[MACE-MPA-0+D3(BJ) (machine-learned potential)] GaAl₂BN₄ (Amm2) (remark: without LO-TO splitting): maximum zone-center phonon frequency (no LO-TO splitting) = 1118 cm⁻¹
[PBE+D3] Hg₂STe (P3m1) (remark: without LO-TO splitting): maximum zone-center phonon frequency (no LO-TO splitting) = 236 cm⁻¹
[vdW-DF-cx] C40 CrSi2 (P6222), +3% uniaxial strain along [0001] (remark: without LO-TO splitting): maximum zone-center phonon frequency (no LO-TO splitting) = 469 cm⁻¹; vs expt.: CrSi2 (P6222): highest zone-centre phonon 456 cm⁻¹ (the highest Raman-active mode, at 295 K, by Raman spectroscopy, on a single crystal)
[GGA-PBE] ScIn₂GaO₆ (R3) (remark: without LO-TO splitting): maximum zone-center phonon frequency (no LO-TO splitting) = 596 cm⁻¹
[GGA-PBEsol] WMoO₆ (Imma) (remark: without LO-TO splitting): maximum zone-center phonon frequency (no LO-TO splitting) = 1035 cm⁻¹
[SevenNet-l3i5 (machine-learned potential)] MgZnGe₂O₆ (R3) (remark: without LO-TO splitting): maximum zone-center phonon frequency (no LO-TO splitting) = 658 cm⁻¹
[MACE-MPA-0 (machine-learned potential)] Mg₆S₄TeSe (R3) (remark: without LO-TO splitting): maximum zone-center phonon frequency (no LO-TO splitting) = 326 cm⁻¹
[PET-MAD-S 1.6 (machine-learned potential)] AgGaSeTe (P3m1) (remark: without LO-TO splitting): maximum zone-center phonon frequency (no LO-TO splitting) = 277 cm⁻¹
[GGA-PBE] MoS₂, two-dimensional (2D) nanosheet (remark: without LO-TO splitting): maximum zone-center phonon frequency (no LO-TO splitting) = 459 cm⁻¹
[GGA-PBE] Sr₂NCl (R3̄m) (remark: without LO-TO splitting): maximum zone-center phonon frequency (no LO-TO splitting) = 375 cm⁻¹
[GFN1-xTB (tight binding)] Ge₃Si (C2/m), +0.8% biaxial strain in the (100) plane (remark: without LO-TO splitting): maximum zone-center phonon frequency (no LO-TO splitting) = 372 cm⁻¹
[GGA-PBEsol] TaNbAs2 (Imm2), +1% biaxial strain in the (001) plane (remark: without LO-TO splitting): maximum zone-center phonon frequency (no LO-TO splitting) = 269 cm⁻¹
[PET-OMat-S (machine-learned potential)] BaPd2Sb2 (P4/mmm) (remark: without LO-TO splitting): maximum zone-center phonon frequency (no LO-TO splitting) = 174 cm⁻¹
[GGA-PBEsol] MoCoSi (F-43m) (remark: without LO-TO splitting): maximum zone-center phonon frequency (no LO-TO splitting) = 331 cm⁻¹
[SevenNet-0 (machine-learned potential)] Cd₂AgSn₂ (I4₁/amd) (remark: without LO-TO splitting): maximum zone-center phonon frequency (no LO-TO splitting) = 121 cm⁻¹
[PET-OMat-S (machine-learned potential)] Cd₃GaN (Pm3̄m) (remark: without LO-TO splitting): maximum zone-center phonon frequency (no LO-TO splitting) = 325 cm⁻¹
[r²SCAN] LiPd (P6̄m2), +3% biaxial strain in the (10-10) plane (remark: without LO-TO splitting): maximum zone-center phonon frequency (no LO-TO splitting) = 349 cm⁻¹
[DFT-LDA] 1T-HfSe2 (P-3m1), -1.5% biaxial strain in the (0001) plane (remark: without LO-TO splitting): maximum zone-center phonon frequency (no LO-TO splitting) = 227 cm⁻¹
[Stillinger-Weber (force field)] Cd₂Zn₂S₃Se (P3m1) (remark: without LO-TO splitting): maximum zone-center phonon frequency (no LO-TO splitting) = 445 cm⁻¹
[PET-OMat-S (machine-learned potential)] ZnSO4 (F-43m), at 3 GPa (remark: without LO-TO splitting): maximum zone-center phonon frequency (no LO-TO splitting) = 1153 cm⁻¹
[GGA-PBE] Pb₄TeSe₃ (Pm3̄m), -1.2% uniaxial strain along [111] (remark: without LO-TO splitting): maximum zone-center phonon frequency (no LO-TO splitting) = 98 cm⁻¹
[PET-OMat-S (machine-learned potential)] Cd₂NiH₄ (Cmmm) (remark: without LO-TO splitting): maximum zone-center phonon frequency (no LO-TO splitting) = 1810 cm⁻¹
[DFT-LDA] galena (PbS), at 6 GPa (remark: without LO-TO splitting): maximum zone-center phonon frequency (no LO-TO splitting) = 111 cm⁻¹; vs expt.: PbS (Fm-3m) at ambient pressure: highest zone-centre phonon 65.04 cm⁻¹ (300 K, zone-centre TO phonon)
[SevenNet-l3i5 (machine-learned potential)] SrHg₂Si₂ (Imm2) (remark: without LO-TO splitting): maximum zone-center phonon frequency (no LO-TO splitting) = 305 cm⁻¹